Computed values

YRh3 (Pm-3m) / DFT-PBE / net spin moment: 0.00 μ_B/atom
tetragonal Mn₂FeIrAs₂ (P4̄m2, tetragonal) / DFT-r2SCAN / net spin moment: 0.81 μ_B/atom
tetragonal RbNaCu₂Se₄ (P4/m, tetragonal) / DFT-r2SCAN / net spin moment: 0.00 μ_B/atom
MnFeB2 (P21/m) / DFT-r2SCAN / net spin moment: 1.04 μ_B/atom [experiment: MnFeB2 (alloy, Pnma): saturation moment per atom 0.6816 μB (magnetometry)]
monoclinic SrGeN₂ (C2/c, monoclinic) / DFT-r2SCAN / net spin moment: 0.00 μ_B/atom
Cs4Pd2Sn9 (I4) / DFT-PBE / net spin moment: 0.00 μ_B/atom
monoclinic Tl₂CuBeF₆ (P2₁/m, monoclinic) / DFT-r2SCAN / net spin moment: 0.10 μ_B/atom
rock-salt CsF (Fm-3m) / PBE0 / net spin moment: 0.00 μ_B/atom